Computed values

Q: What does HSE06@PBE give for a sheet of BiSb3Se6 (+1.5% biaxial strain in its plane)?
A: The electron affinity is 4.91 eV.

Task: estimate the PET-OMat-S (machine-learned potential) result for AlSc₃N₄ (C2/m, no. 12) (-2.4% equibiaxial strain in (001), other strain components zero).
Answer: lowest optical phonon at the zone centre (negative if imaginary) 192.7 cm⁻¹

Q: What does DFT (LDA) give for WVSi₄ (F222, no. 22)?
A: The density is 7.494 g/cm³, the mean distance to the nearest neighbour is 2.480 Å, the lattice constant a is 4.513 Å, the lattice constant b is 8.034 Å, the lattice constant c is 8.485 Å and the mean distance from the V site to its 14 nearest neighbours is 2.742 Å.

In the lab, SnO2 (phase not stated) shows a density of 6.95 g/cm³ (tetragonal).
Task: estimate the DFT-PBEsol result for SnO₂ (Fd-3m, no. 227).
Answer: density 2.877 g/cm³, mean distance to the nearest neighbour 1.919 Å, lattice constant a 8.862 Å and mean distance from the Sn site to its 4 nearest neighbours 1.919 Å

Q: What does DFT-r2SCAN give for NbTaCN (P3m1, no. 156) (biaxially strained by -3.6% in the (10-10) plane)?
A: The density of states within about 0.2 eV of the Fermi level is 0.529 states/eV per atom, the mean Fermi velocity is 4.415 10⁵ m/s, the energy relative to the unstrained cell is 24.61 meV/atom and the mean in-plane stress, positive in tension is -6.958 GPa.

Q: What does r²SCAN+rVV10 give for Cu₇Ag₂NiIr₂ (Pmm2, no. 25)?
A: The volume is 12.7 Å³/atom.

Q: What does DFT (LDA) give for Cu₆Au (R-3m, no. 166) (-1.5% [0001] uniaxial strain)?
A: The density of states within about 0.2 eV of the Fermi level is 0.297 states/eV per atom.

In the lab, BP (F-43m) shows a highest zone-centre phonon of 794 cm⁻¹ (zinc blende, 300 K, Raman scattering).
Task: estimate the PBE+D3(BJ) result for zinc-blende BP (F-43m, no. 216) (remark: without LO-TO splitting).
Answer: top optical phonon 821 cm-1

Q: What does DFT-PBEsol give for AlAg₂Co₂As (P3m1, no. 156)?
A: The density of states within about 0.2 eV of the Fermi level is 0.754 states/eV per atom.

Q: What does DFT-r2SCAN give for Bi₂LaLi (P4/nmm, no. 129) (-0.75% [110] uniaxial strain)?
A: The volume is 28.6 Å³/atom.

Q: What does DFT-PBE give for GaB₃As₄ (R3m, no. 160)?
A: The density of states within about 0.2 eV of the Fermi level is 0.054 states/eV per atom.

Task: estimate the DFT-PBEsol result for ZnCdSi₂O₆ (C2/c, no. 15).
Answer: mean electron mass 0.38 m_e

Task: estimate the DFT-r2SCAN result for In₆PAs₅ (P3m1, no. 156) (biaxially strained by +2.4% in the (0001) plane).
Answer: lowest optical phonon at the zone centre (negative if imaginary) 29.70 cm⁻¹

Task: estimate the DFT (LDA) result for W₃Ti (C2/m, no. 12) (+2% [010] uniaxial strain).
Answer: density of states within about 0.2 eV of the Fermi level 0.705 states/eV per atom

Task: estimate the DFT-PBE result for Al₃AsSb₂ (P3m1, no. 156) (biaxially strained by -1% in the (10-10) plane).
Answer: hole mass (harmonic mean over directions) 0.193 m_e

Experiment gives unstrained OsSb2 (Pnnm) a volume of 21.26 Å³/atom (diffraction).
Task: estimate the DFT-PBEsol result for marcasite-type OsSb₂ (+2% [100] uniaxial strain).
Answer: volume 21.5 Å³/atom